At the PBE+D3(BJ) level, HfPt3Se8 (C2/m) shows a unit cell dimension a of 11.12 Å, a cell parameter along the b axis of 7.394 Å, a c-axis lattice parameter of 6.373 Å, a density of 8.846 g/cm³, a mean nearest-neighbour (NN) spacing of 2.539 Å and a lattice angle β of the conventional cell of 90.22 deg. According to HSE06, wurtzite cadmium sulfide (-0.75% biaxial strain in the (0001) plane) has a calculated lowest direct band-gap energy E_dir of 2.137 eV. As measured, unstrained CdS (P63mc) has a band gap of 2.42 eV. At the EAM (force field) level, TiW (Cmmm) (-3% biaxial strain in the (001) plane) shows a strain energy of 39.02 meV per atom and a mean biaxial stress (tension positive) of -13.17 GPa. According to RPBE, marcasite-type ruthenium diarsenide (remark: without LO-TO splitting) has an ω_max(Γ) of 287 1/cm. At the vdW-DF level, B2NP (P-6m2) (at 6 GPa) shows a me* of 0.14 m0. According to r2SCAN+D3(BJ), Ga2AlN2As (P3m1) (on the lattice of Ga2AlN2P) has a calculated band gap of 0.00 eV. According to PBE, PtNi3GeSi3 (Pm) (+1.2% biaxial strain in the (001) plane) has a unit cell dimension a of 5.413 Å, a cell parameter along the b axis of 3.494 Å, a c-axis lattice parameter of 5.735 Å, a density of 8.084 g/cm³, a mean nearest-neighbour (NN) spacing of 2.347 Å and a shortest Si–X distance (X in the first shell) of 2.283 Å. According to SevenNet-l3i5 (machine-learned potential), BaPbHf2O6 (Pmm2) has a Hill-averaged shear modulus GH of 76.26 GPa, an E_VRH of 194.3 GPa, a Hill-averaged Poisson ratio of 0.274, an isotropic aggregate VP of 5.221 km s⁻¹, a transverse acoustic velocity vT in polycrystalline form of 2.912 km s⁻¹ and an elastic Debye temperature θD of 393.8 K. At the PBE level, Au6CSi2 (P-62m) (remark: doubtful) shows an electronic density of states near the Fermi level (within about 0.2 eV) of 0.354 states/eV per atom. At the PBEsol level, carbon dioxide-V shows a lowest Γ-point phonon frequency excluding acoustic modes (imaginary reported as negative) of 341.8 1/cm, an average ε∞ of 3.227, a n∞ (orientational average) of 1.796 and a birefringence Δn (ne − no) of -0.008. In the lab, CO2 (cubic) shows a refractive index of 1.4 (at 589 nm, solid CO2). At the PBE level, ordered Si0.5Ge0.25Sn0.25 (Cm) (-1.2% uniaxial strain along [100]) shows an electronic density of states near the Fermi level (within about 0.4 eV) of 0.113 states/eV per atom, a strain energy of 1.189 meV per atom and a uniaxial stress σ (positive in tension) of -1.292 GPa. According to r²SCAN, CdFeCoF6 (C2/c) has a maximum local spin moment of 3.720 μ_B. According to r²SCAN, HfSnSSe3 (P3m1) has a me* of 0.39 m0. According to PBE, ordered Ga0.5Al0.5Bi (P-4m2) (+2% uniaxial strain along [001], other dimensions held) (remark: without LO-TO splitting) has an ω_max(Γ) of 259 1/cm. According to WC, CdMg3S3Te (P3m1) has a calculated lowest direct band-gap energy E_dir of 0.882 eV. According to PET-MAD-S 1.6 (machine-learned potential), a free-standing 2D crystal of GeSb2Se2Te2 (+2.25% uniaxial strain along a shortest lattice vector) has a strain energy of 2.150 meV per atom and a 2D uniaxial stress σ (positive in tension) of 1.420 N/m.